PBE predicts that La6Co12PdZn4 (Im-3m) has a lattice constant a of 9.265 Å. PBEsol gives a nanosheet of Sn₃S₄Se₂ (uniaxial strain ε_yy = -0.75%, y in-plane and ⊥ shortest lattice vector) a lattice constant a of 3.705 Å, a lattice constant b of 19.02 Å, a mean distance to the nearest neighbour of 2.586 Å, a height between the outermost atoms of 3.275 Å, a shortest distance from Sn to its first shell of neighbours of 2.549 Å and a longest distance from Sn to its first shell of neighbours of 2.683 Å. PBE gives GaN (under biaxial strain of -2% in the (0001) plane) a lattice constant a of 3.154 Å, a lattice constant c of 5.291 Å, a density of 6.101 g/cm³, a mean distance to the nearest neighbour of 1.943 Å, a shortest distance from Ga to its first shell of neighbours of 1.943 Å and a longest distance from Ga to its first shell of neighbours of 1.968 Å. In the lab, unstrained GaN (P63mc) shows a = 3.189, c = 5.185 Å (300 K) and a density of 6.1 g/cm³ (298 K). PBEsol gives TaNbCN (Pm, #6) (under biaxial strain of -1% in the (001) plane) a lattice constant a of 5.099 Å, a lattice constant b of 2.824 Å, a lattice constant c of 6.002 Å, a density of 11.53 g/cm³, a mean distance to the nearest neighbour of 2.210 Å and a shortest distance from Nb to its first shell of neighbours of 2.204 Å. PBE predicts that geversite (PtSb₂) has a lattice constant a of 6.547 Å, a density of 10.38 g/cm³ and a mean distance to the nearest neighbour of 2.713 Å. As measured, PtSb2 (Pa-3) has a = 6.428 Å and a density of 10.91 g/cm³ (geversite, from X-ray cell). PBE predicts that Ba₂TiSnO₆ (P4/mmm, #123) (+2.4% [001] uniaxial strain) has a lattice constant a of 4.085 Å, a lattice constant c of 8.378 Å, a density of 6.380 g/cm³, a mean distance to the nearest neighbour of 2.201 Å, a shortest distance from O to its first shell of neighbours of 2.013 Å and a longest distance from O to its first shell of neighbours of 2.176 Å. PBEsol gives Cd₃Zn₃STe₅ (Cm, #8) a lattice constant a of 22.64 Å, a lattice constant b of 4.322 Å, a lattice constant c of 7.173 Å, a density of 5.695 g/cm³, a mean distance to the nearest neighbour of 2.593 Å and a β of the conventional cell of 90.47 °. PBE gives Ba₃Ni₄Ge₁₂Si₄ (I4/mmm, #139) a lattice constant a of 6.281 Å and a lattice constant c of 22.91 Å. PBE predicts that RuCo3Si8 (C2/m) (at 10 GPa) has a lattice constant a of 12.57 Å, a lattice constant b of 3.744 Å, a lattice constant c of 6.606 Å, a density of 5.424 g/cm³, a mean distance to the nearest neighbour of 2.291 Å and a shortest distance from Ru to its first shell of neighbours of 2.400 Å. rVV10 predicts that AlBN₂ (P6̄m2, #187) (pressure: 6 GPa) has a lattice constant a of 2.858 Å, a lattice constant c of 6.221 Å, a density of 2.484 g/cm³, a mean distance to the nearest neighbour of 1.650 Å, a shortest distance from Al to its first shell of neighbours of 1.650 Å and a longest distance from Al to its first shell of neighbours of 1.650 Å. PBE predicts that Ba₂CuB₂O₆ (R3̄m, #166) (pressure: 12 GPa) has a lattice constant a of 5.300 Å, a lattice constant c of 15.63 Å, a density of 5.971 g/cm³ and a mean distance to the nearest neighbour of 1.685 Å. PBEsol gives klockmannite CuSe (P6₃/mmc, #194) (under biaxial strain of +0.8% in the (0001) plane) a lattice constant a of 3.992 Å, a lattice constant c of 17.12 Å, a density of 6.009 g/cm³, a mean distance to the nearest neighbour of 2.363 Å, a shortest distance from Cu to its first shell of neighbours of 2.305 Å and a longest distance from Cu to its first shell of neighbours of 2.436 Å. When unstrained CuSe (P63/mmc) is measured, a = 3.939, c = 17.25 Å (powder, X-ray diffraction) and the density is 5.99 g/cm³ (298 K). PBEsol predicts that GaAl₂As₃ (P3m1, #156) has a lattice constant a of 4.015 Å, a lattice constant c of 9.827 Å, a density of 4.218 g/cm³ and a mean distance to the nearest neighbour of 2.457 Å. PBE gives Ti₄CoNi₃Si₄ (Pm, #6) a lattice constant a of 6.154 Å, a lattice constant b of 3.661 Å, a lattice constant c of 7.014 Å, a density of 5.663 g/cm³, a mean distance to the nearest neighbour of 2.394 Å and a β of the conventional cell of 90.28 °. PBEsol predicts that GaAlNSb (Pmm2, #25) has a lattice constant a of 3.136 Å, a lattice constant b of 4.033 Å, a lattice constant c of 5.820 Å, a density of 5.243 g/cm³ and a mean distance to the nearest neighbour of 2.133 Å. PBEsol gives ScB₄N₅ (R3m, #160) a lattice constant a of 2.677 Å, a lattice constant c of 34.62 Å, a density of 3.668 g/cm³ and a mean distance to the nearest neighbour of 1.602 Å. PBE predicts that InGa2AlO6 (R3) (-2% uniaxial strain along [0001]) has a lattice constant a of 5.141 Å, a lattice constant c of 13.47 Å, a density of 6.096 g/cm³, a mean distance to the nearest neighbour of 1.946 Å, a shortest distance from O to its first shell of neighbours of 1.888 Å and a longest distance from O to its first shell of neighbours of 2.117 Å. r2SCAN gives LaPd₂Sb₂ (P4/nmm, #129) a lattice constant a of 4.696 Å, a lattice constant c of 10.42 Å, a density of 8.607 g/cm³ and a mean distance to the nearest neighbour of 2.804 Å. In experiments on it, a = 4.568, c = 10.266 Å (polycrystal). PBEsol predicts that InGaAlN₃ (Imm2, #44) has a lattice constant a of 3.256 Å, a lattice constant b of 3.258 Å, a lattice constant c of 13.90 Å, a density of 5.712 g/cm³ and a mean distance to the nearest neighbour of 1.964 Å. PBE+U predicts that LaNiO3 (R-3c) has a lattice constant a of 5.564 Å and a lattice constant c of 13.14 Å. Experiment gives it a = 5.452, c = 13.157 Å (rhombohedral perovskite). PBE gives PtPd₂ (Fmmm, #69) a lattice constant a of 3.945 Å, a lattice constant b of 3.949 Å, a lattice constant c of 11.84 Å, a density of 14.70 g/cm³ and a mean distance to the nearest neighbour of 2.789 Å. PBE+D3(BJ) gives In₆Ga₂Se₅S₃ (Pm, #6) (under biaxial strain of -1.6% in the (001) plane) a lattice constant a of 6.658 Å, a lattice constant b of 3.833 Å, a lattice constant c of 16.60 Å, a density of 5.170 g/cm³, a mean distance to the nearest neighbour of 2.507 Å and a shortest distance from In to its first shell of neighbours of 2.504 Å. PBE+U gives pyrochlore Y₂V₂O₇ a lattice constant a of 10.11 Å. Experimentally, Y2V2O7 (Fd-3m) has a = 10.014 Å (X-ray diffraction). PBEsol predicts that MnFe₂Pd₄Ni₅ (P4mm, #99) (under biaxial strain of -3.6% in the (110) plane) has a lattice constant a of 3.716 Å, a lattice constant c of 10.31 Å, a density of 10.37 g/cm³, a mean distance to the nearest neighbour of 2.470 Å, a shortest distance from Fe to its first shell of neighbours of 2.387 Å and a longest distance from Fe to its first shell of neighbours of 2.722 Å.